{"formula": "Cs2HfCdBr6", "sg": "P-3m1, No. 164", "xc": "PBEsol", "volume [Å^3/atom]": 33.2}
{"formula": "Na3AuO", "sg": "Pm-3m, No. 221", "xc": "PBEsol", "calculated minimum direct energy gap [eV]": 1.000}
{"formula": "SnSi6Ge7", "sg": "R3, No. 146", "case": "+1.6% biaxial strain in the (0001) plane", "xc": "PBEsol", "a-axis length [Å]": 10.70, "lattice constant c [Å]": 9.685, "volumetric mass density [g/cc]": 4.130, "average nearest-neighbour interatomic distance [Å]": 2.429, "minimum first-shell coordination distance d_min of Ge [Å]": 2.408, "distance from germanium to the furthest atom in its first coordination sphere [Å]": 2.630}
{"formula": "PtCo3SnS2", "sg": "R-3m, No. 166", "case": "+0.8% uniaxial strain along [0001]", "xc": "PBEsol", "highest spin moment of any atom [μ_B]": 0.785, "elastic strain energy [meV per atom]": 0.328, "uniaxial normal stress (compression negative) [GPa]": 1.213}
{"formula": "Sb4SeTe5", "sg": "Cm, No. 8", "case": "at 8 GPa", "xc": "PBE+D3(BJ)", "distance from antimony to the furthest atom in its first coordination sphere [Å]": 3.055, "volume change [%]": -14.63}
{"formula": "tetragonal strontium titanium oxide", "case": "+3% uniaxial strain along [001]", "xc": "PBEsol", "a-axis length [Å]": 5.450, "lattice constant c [Å]": 8.050, "volumetric mass density [g/cc]": 5.097, "average nearest-neighbour interatomic distance [Å]": 2.093, "minimum first-shell coordination distance d_min of O [Å]": 1.942, "distance from oxygen to the furthest atom in its first coordination sphere [Å]": 2.013, "measured": "unstrained SrTiO3 (isometric, Pm-3m): density = 5.13 g/cm³ (single crystal); unstrained SrTiO3 (tetragonal, I4/mcm): a = 5.51, c = 7.798 Å (below 105 K)"}
{"formula": "vacancy-ordered double perovskite cesium hexachlorostannate(IV)", "sg": "Fm-3m, No. 225", "case": "+1.6% uniaxial strain along [001]", "xc": "PBEsol", "calculated minimum direct energy gap [eV]": 2.577, "measured": "unstrained Cs2SnCl6 (Fm-3m): optical gap = 4.66 eV (diffuse reflectance)"}
{"formula": "SnFCl", "sg": "P4/nmm", "case": "on the lattice of PbFCl", "xc": "HSE06", "calculated minimum direct energy gap [eV]": 3.895}
{"formula": "TaNbO5", "sg": "Pm", "case": "+1.5% uniaxial strain along [001]", "xc": "PBE", "a-axis length [Å]": 3.859, "lattice parameter b [Å]": 3.879, "lattice constant c [Å]": 6.945, "volumetric mass density [g/cc]": 5.941, "average nearest-neighbour interatomic distance [Å]": 1.932, "minimum first-shell coordination distance d_min of O [Å]": 1.878}
{"formula": "SnSSe", "sg": "R3m, No. 160", "xc": "LDA", "remark": "doubtful: it includes the strain energy of another functional's geometry", "enthalpy of formation [eV atom⁻¹]": -0.19}
{"formula": "hafnium(IV) sulfide", "case": "nanosheet", "xc": "PET-OMat-S (machine-learned potential)", "average in-plane Young's modulus Y2D [N/m]": 72.37}
{"formula": "HfZr2Ni3Al3", "sg": "Amm2, No. 38", "case": "+0.75% biaxial strain in the (001) plane", "xc": "PBEsol", "volume [Å^3/atom]": 15.6}
{"formula": "InGaS2", "sg": "P-3m1", "xc": "PET-OMAD-S+D3(BJ) (machine-learned potential)", "G_Hill [GPa]": 20.78, "Young's modulus E in the Hill approximation [GPa]": 52.93, "elastic constant C11 [GPa]": 92.81, "elastic constant C12 [GPa]": 32.39, "elastic constant C13 [GPa]": 16.40, "elastic constant C33 [GPa]": 53.13}
{"formula": "MgBeO2", "sg": "P3m1, No. 156", "xc": "GW (G0W0@PBE)", "calculated bandgap [eV]": 6.99}
{"formula": "MgCdZn3Se5", "sg": "R3m", "xc": "MACE-MPA-0+D3(BJ) (machine-learned potential)", "enthalpy of formation [eV atom⁻¹]": -0.76}
{"formula": "HfZrTi2O8", "sg": "C2/m, No. 12", "case": "+1% biaxial strain in the (100) plane, other dimensions held", "xc": "r2SCAN", "harmonic mean of the directional hole effective masses [m_0]": 1.984, "elastic strain energy [meV per atom]": 3.550, "⟨σ∥⟩ (tension positive) [GPa]": 5.283}
{"formula": "Cs2BrI", "sg": "P4/mmm, No. 123", "case": "-1.5% biaxial strain in the (001) plane, other dimensions held", "xc": "PBE", "average nearest-neighbour interatomic distance [Å]": 3.848, "minimum first-shell coordination distance d_min of Br [Å]": 3.815, "distance from bromine to the furthest atom in its first coordination sphere [Å]": 3.815}
{"formula": "Sc2MnSiN4", "sg": "P-6m2", "xc": "LDA", "mean density of states in a window of roughly ±0.2 eV centred on EF [states/eV per atom]": 0.203, "electron spin polarization in an energy window around EF [%]": -39.41, "highest spin moment of any atom [μ_B]": 4.095}
{"formula": "Mg2LaTaO6", "sg": "R-3, No. 148", "xc": "HSE06@PBE", "calculated bandgap [eV]": 6.19}
{"formula": "SnHfO3", "sg": "Pm-3m, No. 221", "case": "at 3 GPa", "xc": "PBE0@PBE", "calculated bandgap [eV]": 3.37}
{"formula": "HfZrSi2O8", "sg": "I-4, No. 82", "xc": "LAK", "remark": "doubtful: it includes the strain energy of another functional's geometry", "enthalpy of formation [eV atom⁻¹]": -3.42}
{"formula": "tetragonal PbTiO3", "sg": "P4mm", "case": "-0.8% uniaxial strain along [110]", "xc": "PET-OMat-S (machine-learned potential)", "remark": "doubtful: it relaxed to a cell whose proportions differ from the given one's by over 8%", "elastic strain energy [meV per atom]": 0.490, "uniaxial normal stress (compression negative) [GPa]": -1.366}
{"formula": "Sc2Ge2S5", "sg": "P-3m1, No. 164", "xc": "PBE", "harmonic mean of the directional hole effective masses [m_0]": 0.571}
{"formula": "indium(II) sulfide", "case": "nanosheet, +2.4% uniaxial strain along a shortest lattice vector", "xc": "r2SCAN", "me* [m_0]": 0.25}
{"formula": "CsKCl2", "sg": "Cmcm, No. 63", "xc": "revPBE+D3(BJ)", "enthalpy of formation [eV atom⁻¹]": -2.14}
{"formula": "Mg3O2Se", "sg": "P-3m1", "case": "on the lattice of Mg3O2S", "xc": "PBE", "remark": "doubtful: differences from other cells or methods may come from unequal k-meshes, smearings or other settings", "elastic constant C44 [GPa]": 85.85, "Poisson's ratio from the Hill-averaged bulk and shear moduli": 0.282, "longitudinal wave velocity of the polycrystalline aggregate [km s⁻¹]": 7.357, "polycrystalline transverse sound velocity [km s⁻¹]": 4.052, "Debye characteristic temperature from elastic data [K]": 584.9}
{"formula": "MnAu2", "sg": "I4/mmm, No. 139", "xc": "CHGNet 0.3.0 (machine-learned potential)", "remark": "without LO-TO splitting", "highest phonon wavenumber at q = 0 (without LO–TO splitting) [cm^-1]": 130}
{"formula": "Cu6InBi", "sg": "Pmm2, No. 25", "case": "+3.6% biaxial strain in the (001) plane", "xc": "PBE", "volume [Å^3/atom]": 15.9}
{"formula": "CuPt-ordered InAlP2", "sg": "R3m", "case": "-3.6% biaxial strain in the (0001) plane, other dimensions held", "xc": "GFN1-xTB (tight binding)", "elastic strain energy [meV per atom]": 34.21, "⟨σ∥⟩ (tension positive) [GPa]": -6.962}
{"formula": "NaLiIn2Te2", "sg": "P-3m1, No. 164", "xc": "PBE", "volumetric mass density [g/cc]": 4.720, "average nearest-neighbour interatomic distance [Å]": 3.270, "a-axis length [Å]": 5.477, "lattice constant c [Å]": 6.970, "mean In-site bond distance (CN = 3) [Å]": 3.163}
{"formula": "InVCSn", "sg": "P3m1, No. 156", "xc": "revPBE", "remark": "doubtful: it includes the strain energy of another functional's geometry", "enthalpy of formation [eV atom⁻¹]": 0.72}
{"formula": "Sr2HfTiO6", "sg": "Amm2, No. 38", "xc": "r2SCAN", "distance from oxygen to the furthest atom in its first coordination sphere [Å]": 2.068}